PtNiSi2 in Pmn21 | DFT (PBEsol) | unit-cell parameter a 3.497 Å | b-axis length 5.341 Å | lattice parameter c 5.759 Å | calculated density 9.570 g/cc | nearest-neighbor distance averaged over all atoms 2.345 Å | d_min(Ni–first shell) 2.348 Å
KLiTe in P4/nmm, +1% biaxial strain in the (001) plane | DFT (PBE) | unit-cell parameter a 4.892 Å | lattice parameter c 7.694 Å | calculated density 3.132 g/cc | nearest-neighbor distance averaged over all atoms 3.102 Å | d_min(K–first shell) 3.545 Å | first-shell K bond distance (max.) 3.614 Å [observed: unstrained KLiTe (P4/nmm): a = 4.839, c = 7.717 Å (diffraction)]